Computed values

formula  space group  case  expt.  theory  remark  result
GaAlAsSb  P3m1  -  -  GGA-PBEsol  -  energy of formation -0.17 eV per atom
HfGeO₄  Cmmm  -  -  r²SCAN  -  mean electron mass 0.37 electron masses
alpha-Ti(0001) surface  -  18.6-Å-thick slab  work function 4.45 eV (hcp, (0001) face)  GGA-PBE  -  work function 4.40 eV
IrNiGe₂(010) surface  P2₁/m  5.4-Å-thick slab  -  GGA-PBEsol  -  work function 4.80 eV
ThHf₂O₆  P-31m  -  -  r²SCAN  -  lattice constant a 5.442 Å; lattice constant c 4.950 Å
CoCu  P-6m2  -  -  SevenNet-l3i5 (machine-learned potential)  -  volume 11.4 Å³ per atom
Ta2C  R-3m  (11-20) surface, 4.6 Å film  -  GGA-PBE  -  work function 3.38 eV
SnSi₅  P2/m  Bi-on-Sn substitution, substituted fraction x = 1/4  -  MACE-MPA-0 (machine-learned potential)  -  substitution energy 0.71 eV
K₂BiSbO₆  R3  -  -  HSE06@PBE  -  calculated band gap 2.84 eV
In₄ScAlAs₆  P3m1  -  -  r²SCAN  -  mean electron mass 0.09 electron masses
SnGe₅N₈  R-3m  C-on-N substitution (next to 4 Ge), substituted fraction x = 1/16  -  PBE+rVV10L  doubtful  net spin moment of the cell 0.380 μB; largest spin moment on one atom 0.109 μB
NaLuS₂  R-3m  N-on-S substitution, substituted fraction x = 1/14  -  WC  doubtful: it includes the strain energy of another functional's geometry  substitution energy 3.03 eV
YTeF(11-20) surface  R-3m  8.2-Å-thick slab  -  GGA-PBEsol  -  electron affinity 3.59 eV
Mo₂WVS₈  Pmm2  -  -  PET-OMAD-S (machine-learned potential)  doubtful: it includes the strain energy of another functional's geometry  energy of mixing from W3VS8 and Mo3VS8 in the Pmm2 structure -1.226 meV/atom
HfZr2N3  I4/mmm  -  -  MACE-MPA-0 (machine-learned potential)  -  energy of formation -1.77 eV per atom
Sb2SeTe2  Pm  -  Sb2SeTe2 (R-3m): volume 30.32 Å³/atom (302 K, diffraction)  MACE-MPA-0+D3(BJ) (machine-learned potential)  -  volume 29.8 Å³ per atom